DFT results

AuNiPdSn(11-20) slab [P3m1], 8.0 Å film
functional: WC
remark: doubtful: it includes the strain energy of another functional's geometry
surface energy γ: 1.20 J m⁻²

fcc Ir, Fe_Ir, 1 in 27
functional: revPBE
remark: doubtful: it includes the strain energy of another functional's geometry
substitutional energy: -0.20 eV

GeSe [R3m]
functional: rVV10
bulk modulus B0: 38 GPa
measured: GeSe (Pnma): bulk modulus = 37.9 GPa

GeSn2N4 [P21/m]
functional: PBEsol
polycrystalline shear wave velocity: 2.691 km/s
Debye characteristic temperature from elastic data: 364.6 K

InTe [R3m], freestanding sheet, 2 layers
functional: HSE06@PBE
calculated Eg: 1.47 eV
measured: InTe (P63/mmc): band gap = 1.8 eV (film, 2 layers, scanning tunnelling spectroscopy)

CuZnO2 [P3m1]
functional: r2SCAN+D3(BJ)-ATM
average DOS within approximately ±0.4 eV of the Fermi level: 0.682 states/eV per atom

PtPdSi [I-4m2], (100) surface, 6.0 Å film
functional: PBEsol
average distance from each atom to its closest neighbor: 2.402 Å
vertical distance between the film's topmost and bottommost nuclei: 3.990 Å
separation of the closest pair of atoms: 2.392 Å

Sc3Cu2AuSi3 [Amm2]
functional: PBEsol
average DOS within approximately ±0.4 eV of the Fermi level: 0.258 states/eV per atom
alloy formation enthalpy from the P31m parent compounds ScCuSi and ScAuSi: -5.477 meV per atom

VPtNi [Imm2], (010) surface, 9.1 Å film
functional: PBE
work function: 4.56 eV

PdTa2S3Se3 [Cm]
functional: PBE+D3(BJ)
mean interlayer spacing ⟨d⟩: 5.880 Å

TaWMo [Fmm2], (010) surface, 11.5 Å film
functional: PBE
surface energy γ: 2.81 J m⁻²

AlB2N3(11-20) slab [P3m1], 6.9 Å film
functional: PBEsol
surface energy γ: 1.45 J m⁻²